{"formula": "AlPbO3 (aluminum lead oxide)", "sg": "P-31m", "xc": "MACE-MPA-0 (machine-learned potential)", "volume [Å³ per atom]": 16.3}
{"formula": "AuC4N3", "sg": "Ima2", "xc": "r2SCAN+D3(BJ)", "remark": "doubtful: it relaxed to a cell whose proportions differ from the given one's by over 8%; without LO-TO splitting", "highest zone-center phonon [cm⁻¹]": 2299}
{"formula": "CdZn4Se4Te", "sg": "Imm2", "case": "at 1 GPa", "xc": "HSE06", "calculated smallest direct gap [eV]": 1.688}
{"formula": "PdSe2Br6", "sg": "P-1", "case": "at 3 GPa", "xc": "evGW@r2SCAN", "calculated band gap [eV]": 2.09}
{"formula": "CaO4Br2", "sg": "Ccce", "xc": "BLYP+D3(BJ)", "electron effective mass [electron masses]": 0.71}
{"formula": "V4Fe5CoAl2 intermetallic", "sg": "I4/mmm", "xc": "PBEsol+DMFT", "largest lasting moment of a d shell in the paramagnet [μB]": 0.923, "largest instantaneous moment of a d shell [μB]": 1.839}
{"formula": "Zr2FeIn intermetallic", "sg": "P4/mmm", "xc": "PBEsol", "elastic constant C13 [GPa]": 112.9, "elastic constant C33 [GPa]": 137.5, "elastic constant C44 [GPa]": 4.05, "largest spin moment on one atom [μB]": 1.019, "Poisson's ratio (Hill average)": 0.436}
{"formula": "antifluorite Mg2Si", "xc": "HSE06", "volume [Å³ per atom]": 21.2, "experiment": "volume 21.34 Å³/atom (diffraction)"}